First-principles data

Task: estimate the hybrid DFT (HSE06) result for Li2CdGeSe4 in I-42m.
Answer: calculated bandgap 2.44 eV
Measurements on Li2CdGeSe4 (Pna21) find a band gap of 2.5 eV (powder, diffuse reflectance).

Task: estimate the r2SCAN+U+rVV10 result for Cu3O2(O2) in P-1.
Answer: calculated bandgap 1.20 eV

Task: estimate the hybrid DFT (HSE06) result for Si<sub>15</sub>C<sub>17</sub> in #111.
Answer: calculated bandgap 2.20 eV

Q: What does r2SCAN+rVV10 give for KY<sub>2</sub>ThSb<sub>2</sub>Te<sub>2</sub> in #166?
A: The surface energy of the most stable facet and termination is 0.53 J/m^2 and the Φ (lowest-energy face, lowest-energy termination) is 1.13 eV.

Task: estimate the an optimally tuned hybrid (PBE-based) result for BiGaF<sub>8</sub> in #12.
Answer: tuned fraction of short-range exact exchange 36.7 % and spatial spread of the Wannier orbital on which the hybrid functional is tuned 0.57 Å²

Q: What does hybrid DFT (HSE06) give for Bi<sub>3</sub>GeVMoO<sub>12</sub> in #43?
A: The calculated bandgap is 3.96 eV.

Task: estimate the DFT (r2SCAN) result for NdNiAl in #189 (remark: 4f levels left out).
Answer: calculated bandgap 0.00 eV

Task: estimate the DFT (r2SCAN) result for Ce<sub>8</sub>ON<sub>7</sub> in #225 (no spin).
Answer: ρ 8.07 g/cm^3, cohesive energy E<sub>c</sub> 6.13 eV/atom and DOS at E<sub>F</sub> 1.073 per eV per atom

Task: estimate the hybrid DFT (HSE06) result for SrRuO<sub>4</sub> in #174.
Answer: calculated bandgap 2.44 eV

Task: estimate the DFT (r2SCAN) result for Co<sub>2</sub>Fe<sub>2</sub>O<sub>3</sub>N in #35.
Answer: atomic volume 11.4 A^3/atom

Q: What does DFT (r2SCAN) give for La<sub>6</sub>Pd<sub>16</sub>In<sub>7</sub> in #225?
A: The atomic volume is 20.5 A^3/atom.

Task: estimate the DFT (r2SCAN) result for MnFe in #221.
Answer: highest magnetic moment on any atom 3.26 μB, spontaneous magnetization 0.00 T, magnitude of the spin polarization at the Fermi level 0.00 % and min(E<sub>non</sub>-FM) − E<sub>FM</sub> -123 meV per magnetic atom

Q: What does hybrid DFT (HSE06) give for Ni<sub>11</sub>Fe<sub>2</sub>O<sub>14</sub> in #51?
A: The calculated bandgap is 2.19 eV.

Q: What does DFT (r2SCAN) give for Zr7Ni8Sb8 in F-43m?
A: The shear modulus is 67 GPa and the Young's modulus is 171 GPa.

Task: estimate the DFT (r2SCAN) result for Zr<sub>3</sub>SiO<sub>8</sub> in #121.
Answer: calculated bandgap 4.52 eV

Q: What does DFT (r2SCAN) give for Ti<sub>3</sub>V<sub>8</sub>CrB<sub>4</sub>C<sub>8</sub> in #38?
A: The calculated bandgap is 0.00 eV.